Q: What does DFT-r2SCAN give for RhLa2Si3 (P6/mmm, No. 191)?
A: The volume is 21.7 Å³/atom.

Task: estimate the DFT-r2SCAN result for FeCaF5 (C2/c, No. 15).
Answer: volume 14.4 Å³/atom
As measured, FeCaF5 (P21/c) has a volume of 14.11 Å³/atom (diffraction).

Task: estimate the HSE06+D3 result for magnesium iodide (MgI2) (I-42d, No. 122).
Answer: volume 38.2 Å³/atom
In the lab, MgI2 (P-3m1) shows a volume of 34.18 Å³/atom (150 K, diffraction).

Task: estimate the r²SCAN+U result for manganese monoxide (MnO) (Pa-3, No. 205).
Answer: volume 12.0 Å³/atom
Measurements on MnO (Fm-3m) find a volume of 10.99 Å³/atom (diffraction).

Q: What does r²SCAN+U give for Ni3Li2F12 (R-3, No. 148)?
A: The volume is 9.9 Å³/atom.

Q: What does DFT-PBE give for BaGaGeBi (I4/mmm)?
A: The volume is 29.9 Å³/atom.

Q: What does DFT-r2SCAN give for NaBaAlF6 (F-43m)?
A: The volume is 14.5 Å³/atom.
Experiment gives NaBaAlF6 (Pna21) a volume of 13.93 Å³/atom (diffraction).

Task: estimate the r²SCAN+rVV10 result for NaAgPdF6 (P312).
Answer: volume 14.2 Å³/atom

Task: estimate the r²SCAN+U result for NiFeO(PO4) (C2/c).
Answer: volume 10.9 Å³/atom
Experiment gives NiFeO(PO4) (Pnma) a volume of 10.75 Å³/atom (diffraction).

Q: What does DFT-r2SCAN give for CdPt2Ca5 (I4/mcm, No. 140)?
A: The volume is 27.9 Å³/atom.

Q: What does DFT-PBEsol give for Cr3GeN (P-421m)?
A: The volume is 10.8 Å³/atom.
As measured, it has a volume of 11.59 Å³/atom (diffraction).

Q: What does DFT-PBE give for Co6La2Ca (I41/amd, No. 141)?
A: The volume is 16.2 Å³/atom.

Q: What does r²SCAN+U give for MnCa5O6 (C2/m, No. 12)?
A: The volume is 13.3 Å³/atom.

Task: estimate the r²SCAN+U result for nickel oxide hydroxide (NiO(OH)) (C2/c, No. 15).
Answer: volume 8.4 Å³/atom

Q: What does DFT-r2SCAN give for elpasolite YbNaRb2F6?
A: The volume is 16.9 Å³/atom.

Q: What does DFT-r2SCAN give for NbNS (Pmmn)?
A: The volume is 17.9 Å³/atom.